DFT results

V2TiK3O8 (space group C2/m, No. 12); r2SCAN+U; m*_h,a 3.1 m0; effective mass of holes in the c direction 11 m0; hole mass along the b-axis 11 m0
SnThRb2Te4 (space group P2/m, No. 10); r2SCAN+rVV10; hole mass 5° off the a-axis 0.33 m0; hole mass along the b-axis 1.4 m0; m_h at 5° to the (001) plane normal 3.5 m0
RbAgCdS2 (space group Cmme); r2SCAN+rVV10; hole mass along the b-axis 0.56 m0; m*_h,a 1.2 m0; effective mass of holes in the c direction 2.6 m0
ZrGaKCl6 (space group P42nm, No. 102); r2SCAN+rVV10; ab-plane hole mass 2.1 m0; effective mass of holes in the c direction 42 m0
MgSb4Se7 (space group P-3m1); r2SCAN+rVV10; ab-plane hole mass 0.41 m0; effective mass of holes in the c direction 0.30 m0
PbRb2TeS (space group P21/m, No. 11); r2SCAN+rVV10; hole mass along the b-axis 0.33 m0; effective mass of holes at an angle of 11° to [10−1] 3.6 m0; effective mass of holes at an angle of 16° to [101] 6.1 m0
HoTmO4H2 (space group Pm, No. 6); r2SCAN; m*_h,a 0.85 m0; hole mass along the b-axis 1.4 m0; out-of-plane hole effective mass (⊥ ab) 18 m0
Ge3As2P (space group C2/m, No. 12); r2SCAN+rVV10; hole mass 4° off the a-axis 0.15 m0; hole mass along the b-axis 0.73 m0; m_h at 4° to the (001) plane normal 2.7 m0
Zn7Sb2O12 (space group C2/c); r2SCAN; hole mass 3° off the a-axis 2.4 m0; hole mass along the b-axis 2.5 m0
MnLiCs2S4 (space group Fddd, No. 70); r2SCAN+rVV10; effective mass of holes in the c direction 6.6 m0; m*_h,a 8.6 m0; hole mass along the b-axis 14 m0
In2MnNa2O6 (space group C2/m, No. 12); r2SCAN+U; hole mass along the b-axis 2.4 m0; effective mass of holes at an angle of 4° to [101] 5.1 m0; hole effective mass along [10−1] 17 m0
OsKRb2O4 (space group I4/mmm, No. 139); r2SCAN; ab-plane hole mass 28 m0; effective mass of holes in the c direction 24 m0
CrWO4 (space group Pc); r2SCAN+U; m*_h,a 1.2 m0; hole mass along the b-axis 2.4 m0; effective mass of holes in the c direction 6.5 m0
Ta2Se9 (space group P-1); r2SCAN+rVV10; effective mass of holes at an angle of 19° to [011] 1.4 m0; effective mass of holes at an angle of 16° to [10−1] 5.2 m0; effective mass of holes at an angle of 9° to [1−11] 7.4 m0
RuPb2O5 (space group I4mm, No. 107); r2SCAN+rVV10; ab-plane hole mass 3.2 m0; effective mass of holes in the c direction 7.6 m0
CoC34O4 (space group R-3m); r2SCAN+rVV10; ab-plane hole mass 1.6 m0; effective mass of holes in the c direction 0.90 m0
Al2Te5 (space group Cmc21, No. 36); r2SCAN+rVV10; m*_h,a 0.31 m0; effective mass of holes in the c direction 0.91 m0; hole mass along the b-axis 2.3 m0
Ni7Te6O18Cl2 (space group R-3, No. 148); r2SCAN+U; ab-plane hole mass 4.8 m0; effective mass of holes in the c direction 3.9 m0
Cs3LaF6 (space group C2/m); r2SCAN; hole effective mass at 3 degrees from the direction perpendicular to the bc plane 2.1 m0; hole eff. mass (3° from c) 8.1 m0; hole mass along the b-axis 8.7 m0
arsenic pentoxide (space group P212121, No. 19); r2SCAN; m*_h,a 3.3 m0; effective mass of holes in the c direction 18 m0; hole mass along the b-axis 21 m0
Ba2(ClO2)4·7H2O (space group C2/c, No. 15); r2SCAN+rVV10; effective mass of holes in the c direction 2.4 m0; hole mass along the b-axis 3.2 m0
CoLi3O3 (space group P-1, No. 2); r2SCAN+U; effective mass of holes at an angle of 14° to [111] 3.1 m0; effective mass of holes at an angle of 12° to [01−1] 14 m0; effective mass of holes at an angle of 21° to [1−1−1] 23 m0
C11H11BrN2O2 (space group P21); r2SCAN+rVV10; hole mass 2° off the a-axis 1.2 m0; hole mass along the b-axis 6.9 m0; m_h at 2° to the (001) plane normal 16 m0
CaNa2SbH (space group P4/mmm, No. 123); r2SCAN; ab-plane hole mass 0.36 m0; effective mass of holes in the c direction 0.58 m0
Li3VO4·8H2O (space group P1, No. 1); r2SCAN+rVV10; hole eff. mass (4° from c) 12 m0; hole effective mass at 5° from the normal to the ac plane 35 m0
PaSr2Tl3Te6 (space group C2/m, No. 12); r2SCAN+rVV10; m_h at 18° to the (001) plane normal 0.40 m0; hole mass along the b-axis 0.65 m0; hole mass 18° off the a-axis 0.67 m0
CoTmCsS3 (space group Cmcm, No. 63); r2SCAN+rVV10; effective mass of holes in the c direction 0.61 m0; m*_h,a 1.4 m0
TaCu2RbSe4 (space group Ama2, No. 40); r2SCAN+rVV10; m*_h,a 0.61 m0; effective mass of holes in the c direction 2.8 m0; hole mass along the b-axis 2.9 m0
Sn3As2Te2S4 (space group R-3m); r2SCAN+rVV10; ab-plane hole mass 0.18 m0; effective mass of holes in the c direction 0.25 m0
C16H12F3NO4 (space group P-1); r2SCAN+rVV10; m_h at 3° to the (001) plane normal 2.5 m0; hole mass 14° off the a-axis 4.3 m0; hole effective mass at 17° from the normal to the ac plane 15 m0
BaPr2ZnS5 (space group I4/mcm); r2SCAN; ab-plane hole mass 0.89 m0; effective mass of holes in the c direction 0.76 m0
orthorhombic germanium monosulfide (space group Pnma, No. 62); r2SCAN+rVV10; m*_h,a 0.63 m0; effective mass of holes in the c direction 1.4 m0; hole mass along the b-axis 1.8 m0 [expt.: hole mass = 1.59 m_e (orthorhombic layered, along b, 77 K, ARPES), hole mass = 2.44 m_e (orthorhombic layered, along c, 77 K, ARPES)]